Simulation summary

Hf2ZrC2N (#156) was studied in DFT-PBE, where its heat of formation equals -1.30 eV/atom.
Sn2PbSi (#160) (-2% uniaxial strain parallel to [0001]) was studied in r2SCAN+D3(BJ), where its electronic DOS in a window of about ±0.2 eV centered on the Fermi energy equals 0.086 states/eV per atom.
GdAgOSe (I41md) was studied in MACE-MPA-0+D3(BJ) (machine-learned potential), where its atomic volume equals 19.2 Å³/atom.
Within DFT (r2SCAN), ordered Mg0.25Hg0.75O (#156) is found to have a heat of formation of -0.84 eV/atom.
ordered Ta0.4Nb0.6C (#187) was studied in PET-MAD-S 1.6 (machine-learned potential), where its minimum optical phonon frequency ω_min at the Γ point (imaginary modes negative) equals 32.31 1/cm.
ordered Si0.5Ge0.5 (#164) was studied in PET-OMat-S (machine-learned potential), where its atomic volume equals 22.0 Å³/atom.
Within PET-OMAD-S (machine-learned potential), K2Se (P63/mmc) (at 0.5 GPa) is found to have a minimum optical phonon frequency ω_min at the Γ point (imaginary modes negative) of 69.92 1/cm.
Within DFT-PBEsol, LaB6 (#221) (+3% biaxial (001) strain at constant perpendicular cell length) is found to have an electronic DOS in a window of about ±0.2 eV centered on the Fermi energy of 0.138 states/eV per atom, an elastic strain energy of 26.81 meV/atom and an average of the two in-plane principal stresses (tension taken as positive) of 13.44 GPa.
InAlSb2 (Cm) (-2% uniaxial strain along [001]) was studied in DFT-PBE, where its theoretical direct gap E_g,dir equals 0.560 eV.
hexagonal-diamond Ge (#194) was studied in Tersoff (force field), where its atomic volume equals 22.6 Å³/atom. In experiments on Ge (Fd-3m), the volume is 22.64 Å³/atom (298 K, diffraction).
Within rev-vdW-DF2, SBr (#41) is found to have a CBM effective mass of 2.69 m0.
ordered Ba0.5Sr0.5Nb2O6 (#10) was studied in DFT-PBEsol, where its theoretical direct gap E_g,dir equals 3.667 eV. In experiments on Ba0.5Sr0.5Nb2O6 (alloy, P4bm), the smallest direct gap is 4.4 eV (photoelectrolysis quantum efficiency).
ordered GeS0.5Se0.5 (#166) was studied in PET-MAD-S 1.6 (machine-learned potential) (remark: without LO-TO splitting), where its highest Γ-point phonon frequency equals 241 1/cm.
A sheet of BiSbSeTe2 was studied in HSE06@PBE, where its theoretical direct gap E_g,dir equals 1.420 eV.
Within PBEsol+SOC, ordered Sn0.25Si0.25Ge0.5 (#160) (remark: doubtful) is found to have an electronic DOS in a window of about ±0.2 eV centered on the Fermi energy of 0.055 states/eV per atom.
SnWSe4 (P2/m) (at 4 GPa) was studied in rev-vdW-DF2, where its atomic volume equals 22.1 Å³/atom.
Within HSE06@PBE, ordered WS0.5Se1.5 (#10) ((001)-plane biaxial strain: -1%) is found to have a theoretical bandgap energy of 1.26 eV.
Sn5Si7 (#8) (at the lattice parameters of Ge5Si7) was studied in DFT-PBEsol, where its average nearest-neighbour interatomic distance equals 2.340 Å and its mean distance between the tin site and the 4 closest atoms equals 2.501 Å.
Within DFT (LDA), ordered In0.25Ga0.25Al0.5P (#156) is found to have an atomic volume of 21.1 Å³/atom.
Within DFT (r2SCAN), ordered GaP0.6As0.4 (#160) (remark: doubtful: it includes the strain energy of another functional's geometry) is found to have a heat of formation of -0.48 eV/atom.
LiAs (#123) was studied in DFT (r2SCAN), where its electronic DOS in a window of about ±0.2 eV centered on the Fermi energy equals 0.235 states/eV per atom and its average Fermi velocity equals 13.93 10⁵ m/s.
TiVO4 (#119) (initialized as orthorhombic Pmn2_1) was studied in MACE-MPA-0 (machine-learned potential), where its atomic volume equals 11.6 Å³/atom.
Within PW91, MnTe (P63/mmc) (remark: doubtful) is found to have an electronic DOS in a window of about ±0.2 eV centered on the Fermi energy of 0.314 states/eV per atom.
A sheet of TaWS4 (+1.5% biaxial strain in its plane) was studied in DFT-PBE, where its electronic DOS in a window of about ±0.2 eV centered on the Fermi energy equals 0.388 states/eV per atom, its elastic strain energy equals 6.750 meV/atom and its average in-plane stress (tensile positive) equals 2.340 N/m.